r2SCAN run on orthorhombic Sc₂Si₃ in Fdd2, no. 43 finished: intrinsic resistivity at 300 K = 47.8 uOhm cm
HISS run on orthorhombic RhV in Cmmm, no. 65, ε_biax = +1.5% in the (100) plane finished: calculated bandgap energy = 0.00 eV
MGGAC run on monoclinic gallium(III) sulfide, uniaxially strained by -1.5% along [010] finished: calculated lowest direct bandgap = 2.974 eV; vs experimental value: unstrained Ga2S3 (monoclinic, Cc): band gap 3.05 eV (single crystal, 300 K, thermoreflectance)
PET-MAD-S 1.6 (machine-learned potential) run on delafossite CuAlO2 in R-3m, -1% biaxial strain in the (11-20) plane finished: strain energy Es = 3.007 meV/atom, mean biaxial stress (tension positive) = -4.995 GPa